Calculated properties

Compound & Space group & System & measured & Method & Remark & Result \\
\hline
Al$_4$Sc$_2$GaInO$_{12}$ & P$\bar{1}$, no. 2 & - & - & MACE-MPA-0 (machine-learned potential) & - & arithmetic mean of the Voigt and Reuss shear moduli 63.72 GPa; aggregate Young's modulus Y (VRH) 166.2 GPa; highest Γ-point phonon frequency of the simulation cell 753.7 1/cm \\
CdHg2Se3 & P3m1 & - & - & DFT-HSE06 & - & calculated maximum bandgap in the neighbourhood of the Fermi energy 0.318 eV; calculated ε(lowest unoccupied) − ε(highest occupied) 0.318 eV \\
Zn$_2$CdMgS$_4$ (11$\bar{2}$0) surface & R3m, no. 160 & film 3.9 angstroms in thickness & - & DFT-PBEsol & - & E$_{surf}$ 0.4 J/m2 \\
GaGdMg (10$\bar{1}$0) surface & P$\bar{6}$2m, no. 189 & film 6.3 angstroms in thickness & - & DFT-PBEsol & doubtful & average DOS within approximately ±0.2 eV of the Fermi level 1.204 states/eV per atom; spin polarisation of the electronic states near the Fermi level -13.57 % \\
wurtzite tin carbide (11$\bar{2}$0) surface & - & 8.9 Å film with H-terminated surfaces & - & HSE06@PBE & - & E$_{vac}$ − E$_{VBM}$ 5.1 eV \\
Ta3MoWC5 & Imm2 & - & - & DFT-PBEsol & - & E$_{form}$ -0.3 eV per atom \\
Zr3N2 & R-3c & (0001) surface, 10.5 Å film & - & DFT (LDA) & doubtful: it includes the strain energy of another functional's geometry & E$_{surf}$ 2.8 J/m2 \\
Al$_3$GaIn$_2$N$_6$ (10$\bar{1}$0) surface & P31m, no. 157 & film 14.8 angstroms in thickness & - & DFT-PBE & - & E$_{surf}$ 1.5 J/m2 \\
wolframite nickel tungstate (001) surface & - & film 7.4 angstroms in thickness & - & DFT-HSE06 & - & net spin moment 0.3 μB per atom \\
double perovskite CaSr$_2$TeO$_6$ & - & N at the O position (N$_{O}$) (site 3 of 3), 4.17% N doping & undoped CaSr2TeO6 (monoclinic double perovskite, P21/c): band gap = 3.75 eV (ceramic, UV-vis diffuse reflectance) & DFT-PBE & - & calculated maximum bandgap in the neighbourhood of the Fermi energy 1.956 eV; calculated ε(lowest unoccupied) − ε(highest occupied) 0.804 eV \\
TiMo$_2$NbN$_4$ & P2/m, no. 10 & W at the Mo position (W$_{Mo}$) (site 2 of 2), 25% W doping & - & rev-vdW-DF2 & - & average DOS within approximately ±0.4 eV of the Fermi level 0.343 states/eV per atom \\
SnSi3Ge4 & Pmm2 & As substituting for Ge (next to 2 Si and 2 Sn), 1 in 16 & - & DFT-PBE & doubtful: it includes the strain energy of another functional's geometry & substitution energy E$_{sub}$ 0.4 eV \\
ordered Ge$_{0.5}$Si$_{0.5}$O$_2$ & Cmmm, no. 65 & - & - & DFT-PBE & - & volume 9 Å3/atom \\
cesium tin(IV) iodide double perovskite & - & neutral I vacancy (V$_{I}$), 36 atoms per supercell, pure elements as reference & - & DFT-PBEsol & - & energy of formation 0.7 eV \\
VPtSe2Te2 & Cm & sheet, 1 layer & - & vdW-DF-cx & - & average DOS within approximately ±0.2 eV of the Fermi level 0.500 states/eV per atom; spin polarisation of the electronic states near the Fermi level 54.40 %; maximum local spin moment 1.049 Bohr magnetons \\
Ga$_3$PAs$_2$ (010) surface & Imm2, no. 44 & film 5.9 angstroms in thickness & - & RPBE+D3 & - & E$_{vac}$ − E$_{VBM}$ 5.1 eV \\
B20 cobalt monosilicide & P2$_1$3, no. 198 & neutral Co vacancy (V$_{Co}$), 32-atom supercell, Si-rich conditions & - & PBE+rVV10L & doubtful: it includes the strain energy of another functional's geometry & energy of formation 0.2 eV \\
LuTaO4 & Pc & (010) surface, 15.1 Å film & - & DFT (LDA) & - & mean nearest-neighbour distance 1.956 Å; height difference between the highest and lowest nuclei in the film 14.61 Å; smallest interatomic separation 1.832 Å \\
Co$_3$NbTa$_2$Ge$_2$Si & Amm2, no. 38 & - & - & DFT-PBEsol & - & calculated VBM–CBM gap 0.0 eV \\
Cd2SeTe & P3m1 & - & - & Stillinger-Weber (force field) & - & bulk elastic modulus 47 GPa \\
titanium nitride & I4/mmm, no. 139 & ε$_{biaxial}$ = +3%, strain plane (001) & - & DFT (LDA) & - & average DOS within approximately ±0.4 eV of the Fermi level 0.448 states/eV per atom \\
FeNi (100) surface & C2/m, no. 12 & film 16.2 angstroms in thickness & - & DFT-PBE & - & average DOS within approximately ±0.2 eV of the Fermi level 0.952 states/eV per atom; spin polarisation of the electronic states near the Fermi level -64.31 %; maximum local spin moment 2.766 Bohr magnetons \\
AlInCdO$_4$ & R3m, no. 160 & - & - & SevenNet-l3i5+D3(BJ) (machine-learned potential) & - & arithmetic mean of the Voigt and Reuss shear moduli 34.55 GPa; aggregate Young's modulus Y (VRH) 96.56 GPa; stiffness matrix element C11 208.4 GPa; stiffness matrix element C12 118.1 GPa; stiffness matrix element C13 122.3 GPa; stiffness matrix element C33 290.1 GPa \\
ordered W$_{0.5}$Mo$_{0.5}$O$_3$ & Pmn2$_1$, no. 31 & - & - & DFT-PBE & - & average electron effective mass 0.76 m_e \\